The (11-20) surface of θ-TaN (space group P-6m2) (5.9 Å film) was studied in PBEsol, where its mean nearest-neighbor separation equals 2.103 Å, its separation of the film's two opposite outermost atomic planes equals 4.179 Å and its shortest interatomic distance d_min equals 2.048 Å.
A (001) film of W2Re (about 13 Å thick ({110} on the underlying cubic axes), with V for the outermost W) was studied in LDA, where its DOS at the Fermi level equals 0.857 states/eV per atom.
Within r²SCAN, ThWB4 (space group No. 65) is found to have a formation energy per atom of -0.56 eV atom⁻¹.
Within PET-OMAD-S (machine-learned potential), a neutral Ti monovacancy (V_Ti) in TiNbSi4 (space group No. 38) (30-atom simulation cell, with respect to the elemental phases) is found to have a defect formation enthalpy ΔH_f of 2.65 eV.
Within PBE0@PBE, a GaAl3N4(11-20) slab (space group No. 156) (film thickness 4.7 Å) is found to have a calculated E_gap of 3.77 eV. When Al0.75Ga0.25N (alloy, wurtzite, P63mc) is measured, the band gap is 5.25 eV (film, 300 K, deep-UV photoluminescence).
HgZnS2 (space group No. 3) was studied in PET-OMAD-S+D3(BJ) (machine-learned potential), where its arithmetic mean of the Voigt and Reuss shear moduli equals 26.20 GPa, its modulus of elasticity (Hill average) equals 70.48 GPa and its Poisson's ratio (Voigt–Reuss–Hill average) equals 0.345.
Ag3Pb3AuBi (space group No. 25) was studied in PET-OMat-S (machine-learned potential), where its average volume per atom equals 25.6 A^3/atom.
A neutral N monovacancy (V_N) in In2GaAlN4 (space group No. 82) (simulation box of 32 atoms) was studied in LDA, where its calculated widest band gap in the vicinity of the Fermi level equals 1.255 eV and its calculated HOMO-LUMO gap equals 0.000 eV.
A neutral Si monovacancy (V_Si) (next to 3 Nb, 9 Si and 2 Zr) in ZrNb2TaSi8 (space group No. 21) (simulation box of 36 atoms) was studied in PBE, where its mean outward displacement of first-shell atoms from the defect site equals -0.031 Å and its largest displacement of a host atom equals 0.164 Å.
Within vdW-DF-C09, a (010)-oriented surface of Ta2O5 (tantala) (space group No. 59) (film thickness 19.5 Å) is found to have an ionisation energy of 5.43 eV.
A Te-for-S substitution (Te_S) in shandite-type Ni3Sn2S2 (space group No. 166) (1/8 substitution) was studied in PBEsol, where its ΔE_sub equals 1.18 eV.
Within PBEsol, a neutral Hf antisite on the Zr site (Hf_Zr) (site 2 of 2) in HfZr3O8 (space group No. 25) (24-atom simulation cell, with respect to the elemental phases) is found to have a defect formation enthalpy ΔH_f of -0.30 eV.
Within PBEsol, Si substituting for N in ZnN4H8Br2 (space group C2/m) (1 in 8) is found to have a net spin magnetic moment per cell of 1 μ_B and a largest atomic spin magnetic moment of 0.202 μ_B.
Zn substituting for Si (site 2 of 4) in TiPt3Si4 (space group Pm) (1 in 16) was studied in r2SCAN+SOC, where its density of states N(E) averaged over approximately E_F ± 0.4 eV equals 0.425 states/eV per atom.
Within PBEsol+D3, an InGaSb2(11-20) slab (space group No. 156) (film thickness 4.5 Å) is found to have an ionisation energy of 4.96 eV.
A neutral Al monovacancy (V_Al) in GaAlNAs (space group No. 160) (simulation box of 28 atoms) was studied in PBE, where its density of states N(E) averaged over approximately E_F ± 0.4 eV equals 0.148 states/eV per atom.
Within Buckingham (force field), a rutile titania(110) slab (space group No. 136) (film thickness 6.5 Å) is found to have an E_surf of 1.72 J/m^2. Experiment gives TiO2 (rutile, P42/mnm) a mean surface energy of 2.2 J/m² (surface enthalpy).
Within r²SCAN, a CsInI2(10-10) slab (space group No. 164) (film thickness 13.4 Å) is found to have an ionisation energy of 5.32 eV.
ramsdellite manganese dioxide (space group No. 62) was studied in LDA (remark: not the ground state), where its average volume per atom equals 9.4 A^3/atom. Experimentally, it has a volume of 9.85 Å³/atom (diffraction).
Within PBE, a Mg3Ru2(001) slab (space group No. 213) (film thickness 5.2 Å) is found to have a workfunction of 3.90 eV.
an Al3InAsSb3(11-20) slab (space group No. 160) (film thickness 13.0 Å) was studied in PBEsol, where its calculated E_g^dir equals 0.354 eV.
Within BLYP, a rock-salt zinc(II) oxide(110) slab (space group No. 225) (film thickness 4.6 Å) is found to have a workfunction of 4.85 eV. Measurements on ZnO (wurtzite, P63mc) find a work function of 4.5 eV (nominal, varies with doping and surface).
Within PBE+D3(BJ), In2AlGaSe2Te2 (space group No. 6) is found to have an average volume per atom of 29.5 A^3/atom.
Within PBEsol, a CoFe(010) slab (space group No. 65) (film thickness 12.0 Å) is found to have a magnetization M of 2.20 μB/atom.